First-principles data

NbSe2 [P63/mmc], -1% biaxial strain in the (0001) plane / r²SCAN+D3(BJ) / lattice constant a: 3.435 Å / lattice constant c: 25.06 Å / density: 6.508 g/cm³ / mean distance to the nearest neighbour: 2.590 Å / shortest distance from Se to its first shell of neighbours: 2.589 Å / longest distance from Se to its first shell of neighbours: 2.590 Å [experimental value: unstrained NbSe2 (4H, P63/mmc): a = 3.44, c = 25.24 Å (phase reported at Nb excess x 0.05-0.17); unstrained NbSe2 (hexagonal, high-temperature form): density 6.46 g/cm³]
Sc2Ir4SnGe [P4/nmm] / r2SCAN / lattice constant a: 4.218 Å / lattice constant c: 14.23 Å / density: 13.77 g/cm³ / mean distance to the nearest neighbour: 2.737 Å
VPt7 [Fm-3m], at 8 GPa / r2SCAN / lattice constant a: 7.782 Å / density: 19.96 g/cm³ / mean distance to the nearest neighbour: 2.752 Å / shortest distance from V to its first shell of neighbours: 2.752 Å / longest distance from V to its first shell of neighbours: 2.752 Å / change in volume: -2.846 %
Co2Ga2Ge [P-3m1], -2% biaxial strain in the (0001) plane / r2SCAN / lattice constant a: 3.873 Å / lattice constant c: 4.979 Å / density: 8.472 g/cm³ / mean distance to the nearest neighbour: 2.388 Å / shortest distance from Ge to its first shell of neighbours: 2.342 Å / longest distance from Ge to its first shell of neighbours: 2.342 Å
C40 MoSi2, +1.5% uniaxial strain along [0001] / HSE06 / lattice constant a: 4.555 Å / lattice constant c: 6.646 Å / density: 6.347 g/cm³ / mean distance to the nearest neighbour: 2.571 Å / shortest distance from Mo to its first shell of neighbours: 2.582 Å / longest distance from Mo to its first shell of neighbours: 2.651 Å [experimental value: unstrained MoSi2 (CrSi2 type, hexagonal, P6222): a = 4.596, c = 6.55 Å (300 K); unstrained MoSi2 (β, CrSi2 type, P6222): density 6.32 g/cm³]
Ga4AlInN6 [Cmmm], +0.8% uniaxial strain along [001] / HSE06 / lattice constant a: 4.283 Å / lattice constant b: 12.69 Å / lattice constant c: 4.320 Å / density: 7.139 g/cm³ / mean distance to the nearest neighbour: 2.067 Å / shortest distance from Ga to its first shell of neighbours: 1.993 Å
PtZr3S6Se2 [R-3m], -1.6% uniaxial strain along [0001] / HSE06 / lattice constant a: 7.524 Å / lattice constant c: 16.97 Å / density: 4.905 g/cm³ / mean distance to the nearest neighbour: 2.500 Å / shortest distance from Se to its first shell of neighbours: 2.680 Å / longest distance from Se to its first shell of neighbours: 2.680 Å
CuC2N3 [Cmcm] / r²SCAN+D3(BJ) / lattice constant a: 3.391 Å / lattice constant b: 5.817 Å / lattice constant c: 15.62 Å / density: 2.794 g/cm³ / mean distance to the nearest neighbour: 1.289 Å [experimental value: a = 3.563, b = 6.111, c = 15.259 Å (293 K, powder X-ray diffraction, on the paper's own axes)]
Cu2C3S3 [P-1], at 3 GPa / r2SCAN / lattice constant a: 3.751 Å / lattice constant b: 8.043 Å / lattice constant c: 8.201 Å / density: 3.871 g/cm³ / mean distance to the nearest neighbour: 1.732 Å / shortest distance from S to its first shell of neighbours: 1.736 Å
Cs2ZnSi [Cmcm] / PBEsol / lattice constant a: 11.40 Å / lattice constant b: 7.766 Å / lattice constant c: 6.506 Å / density: 4.144 g/cm³ / mean distance to the nearest neighbour: 3.013 Å
Rb2TeBr2Cl2I2 [C2/m] / HSE06 / lattice constant a: 10.95 Å / lattice constant b: 11.32 Å / lattice constant c: 7.820 Å / density: 3.673 g/cm³ / mean distance to the nearest neighbour: 2.863 Å / β of the conventional cell: 133.1 °
Pt4SSe6Te [P3m1] / r²SCAN+D3(BJ) / lattice constant a: 3.747 Å / lattice constant c: 20.85 Å / density: 9.262 g/cm³ / mean distance to the nearest neighbour: 2.517 Å
TaNbMo12 [R-3], -0.75% biaxial strain in the (0001) plane / r2SCAN / lattice constant a: 11.76 Å / lattice constant c: 5.546 Å / density: 10.69 g/cm³ / mean distance to the nearest neighbour: 2.707 Å / shortest distance from Ta to its first shell of neighbours: 2.748 Å / longest distance from Ta to its first shell of neighbours: 2.773 Å
EuCd2 [Imma] / PBEsol / lattice constant a: 5.024 Å / lattice constant b: 6.850 Å / lattice constant c: 8.697 Å / density: 8.362 g/cm³ / mean distance to the nearest neighbour: 3.054 Å
In5N2Sb3 [Imm2], -1.6% uniaxial strain along [010] / r2SCAN / lattice constant a: 3.486 Å / lattice constant b: 24.14 Å / lattice constant c: 5.613 Å / density: 6.801 g/cm³ / mean distance to the nearest neighbour: 2.472 Å / shortest distance from N to its first shell of neighbours: 2.133 Å
GaBNSb [P3m1], at 1.5 GPa / r²SCAN+rVV10 / lattice constant a: 3.242 Å / lattice constant c: 19.89 Å / density: 5.952 g/cm³ / mean distance to the nearest neighbour: 1.987 Å / shortest distance from Ga to its first shell of neighbours: 1.903 Å / longest distance from Ga to its first shell of neighbours: 3.571 Å
NbMnSe5 [P21/m] / r²SCAN+rVV10 (remark: not the ground state) / lattice constant a: 9.194 Å / lattice constant b: 3.534 Å / lattice constant c: 10.51 Å / density: 5.853 g/cm³ / mean distance to the nearest neighbour: 2.500 Å / β of the conventional cell: 115.6 °
Ge4Si7C [P3m1], +0.75% biaxial strain in the (0001) plane / r2SCAN / lattice constant a: 3.818 Å / lattice constant c: 18.60 Å / density: 3.529 g/cm³ / mean distance to the nearest neighbour: 2.289 Å / shortest distance from C to its first shell of neighbours: 2.015 Å / longest distance from C to its first shell of neighbours: 2.271 Å
C10H15N3O8 [P1], at 2 GPa / HSE06+D3 / lattice constant a: 5.023 Å / lattice constant b: 7.656 Å / lattice constant c: 8.004 Å / density: 1.799 g/cm³ / mean distance to the nearest neighbour: 1.102 Å / shortest distance from N to its first shell of neighbours: 1.024 Å
Sc3SnN2 [P63/mmc] / r2SCAN / lattice constant a: 3.257 Å / lattice constant c: 19.58 Å / density: 5.197 g/cm³ / mean distance to the nearest neighbour: 2.357 Å
BaRu2Ga5 [Immm], -0.5% biaxial strain in the (001) plane / r2SCAN / lattice constant a: 4.272 Å / lattice constant b: 7.082 Å / lattice constant c: 10.99 Å / density: 6.869 g/cm³ / mean distance to the nearest neighbour: 2.567 Å / shortest distance from Ga to its first shell of neighbours: 2.357 Å
SrMg4Ge3 [P4/mmm] / r2SCAN / lattice constant a: 4.533 Å / lattice constant c: 8.765 Å / density: 3.713 g/cm³ / mean distance to the nearest neighbour: 2.779 Å
F [R-3m], at 2 GPa / HSE06+D3 (remark: doubtful: two programs disagree under rVV10) / lattice constant a: 2.960 Å / lattice constant c: 10.47 Å / density: 2.382 g/cm³ / mean distance to the nearest neighbour: 1.388 Å / shortest distance from F to its first shell of neighbours: 1.388 Å / longest distance from F to its first shell of neighbours: 1.388 Å [experimental value: F2 (solid) at ambient pressure: density 1.9 g/cm³]
CdHgSe2 [P4/mmm] / r2SCAN / lattice constant a: 4.013 Å / lattice constant c: 17.50 Å / density: 8.324 g/cm³ / mean distance to the nearest neighbour: 2.836 Å / shortest distance from Cd to its first shell of neighbours: 2.831 Å / longest distance from Cd to its first shell of neighbours: 2.860 Å